Task: estimate the rigid-ion Morse (force field) result for SnSi3O8 [P3m1] (remark: without LO-TO splitting).
Answer: top optical phonon 1134 cm-1

Task: estimate the DFT-PBE result for chalcopyrite InCuSe2 (-3% axial strain in the [001] direction) (remark: without LO-TO splitting).
Answer: top optical phonon 197 cm-1
As measured, unstrained InCuSe2 (I-42d) has a highest zone-centre phonon of 212 cm⁻¹ (unpolarised far-infrared reflectivity).

Q: What does PET-OMAD-S (machine-learned potential) give for rock-salt TiN ((001)-plane biaxial strain: +0.75%) (remark: without LO-TO splitting)?
A: The top optical phonon is 542 cm-1.

Task: estimate the SevenNet-l3i5 (machine-learned potential) result for TiBaO3 [Pm-3m] (constrained to the SrTiO3 lattice) (remark: without LO-TO splitting).
Answer: top optical phonon 507 cm-1
When unstrained TiBaO3 (P4mm) is measured, the highest zone-centre phonon is 515 cm⁻¹ (single crystal, Raman).

Q: What does PBE+D3(BJ) give for TaSe2 [P63/mmc] ((0001)-plane biaxial strain: +1.5%) (remark: without LO-TO splitting)?
A: The top optical phonon is 255 cm-1.

Q: What does PBE+D3(BJ) give for HfCl4 [P2/c] (remark: without LO-TO splitting)?
A: The top optical phonon is 385 cm-1.

Q: What does PET-OMAD-S (machine-learned potential) give for TiZnCu2S4 [I-42m] (remark: without LO-TO splitting)?
A: The top optical phonon is 408 cm-1.

Q: What does PET-MAD-S 1.6 (machine-learned potential) give for wurtzite MgTe (remark: without LO-TO splitting)?
A: The top optical phonon is 279 cm-1.